[HSEsol] GeAs2Te4 [R-3m], +1% biaxial strain in the (0001) plane: calculated bandgap energy = 0.39 eV
[r²SCAN] Zn₂Pt₂Sc [#123]: calculated bandgap energy = 0.00 eV
[HSE] Al₃In₄As₆Sb [#160]: calculated bandgap energy = 0.84 eV
[HSE] In₂Co [#180], under an applied pressure of 7.5 GPa: calculated bandgap energy = 0.00 eV
[DD-r²SCANH] C₄H₁₂CuN₂O₄ [#14], under an applied pressure of 1 GPa: calculated bandgap energy = 6.92 eV
[PBEsol+D3(BJ)] C₆H₁₇BiN₂O₅ [#2]: calculated bandgap energy = 1.29 eV
[WC] WAs₂ [#12]: calculated bandgap energy = 0.00 eV
[HISS] TaAs [I41md], +2% uniaxial strain along [100]: calculated bandgap energy = 0.00 eV
[LDA] Ti₂Sc₂O₇ [#227]: calculated bandgap energy = 2.34 eV
[LDA] MoNb₂S₂Se₄ [#156]: calculated bandgap energy = 0.00 eV
[GGA-PBEsol] Pb3CdSe4 [I4/mmm]: calculated bandgap energy = 0.00 eV
[LDA] ordered Ga₀.₈₇₅Al₀.₁₂₅Te₀.₃₇₅Se₀.₆₂₅ [#156]: calculated bandgap energy = 0.40 eV
[r²SCAN+D3(BJ)] shcherbinaite (V₂O₅): calculated bandgap energy = 2.11 eV; vs lab value: optical gap = 2.38 eV (orthorhombic layered (Pmmn), optical reflectance)
[HSE12s] Ga₂Ir₂Mg [#127], under an applied pressure of 1.5 GPa: calculated bandgap energy = 0.00 eV
[LDA] InPd₂Zr₂As [#122]: calculated bandgap energy = 0.49 eV
[HSE] Pd2CuSn [P4/mmm], at 4 GPa: calculated bandgap energy = 0.00 eV
[HSE] monoclinic Cu2GeS3 [Cc]: calculated bandgap energy = 1.25 eV; vs lab value: band gap = 1.59 eV (exciton photoluminescence)
[GGA-PBEsol] Sn₂Te₃ [#1], biaxially strained by -0.5% in the (001) plane: calculated bandgap energy = 0.00 eV
[HSE] Al₃Ga₂InAs₆ [#156], same cell size and shape as InGa₂Al₃P₆: calculated bandgap energy = 1.55 eV
[HSE] In₂Ge₂O₇ [#227]: calculated bandgap energy = 3.17 eV; vs lab value: In2Ge2O7 (C2/m): band gap = 4.43 eV
[BEEF-vdW] Sn₆CuAu₃Ni₂ [#163]: calculated bandgap energy = 0.00 eV
[HSE] NbS [P-6m2], +2% biaxial strain in the (10-10) plane: calculated bandgap energy = 0.00 eV
[SOGGA11-X] ZrICl [#1], P1 site ordering: calculated bandgap energy = 2.43 eV
[PBEsol+DMFT] Hf3TiSe5Te3 [P3m1], +0.8% uniaxial strain along [1-100]: calculated bandgap energy = 0.00 eV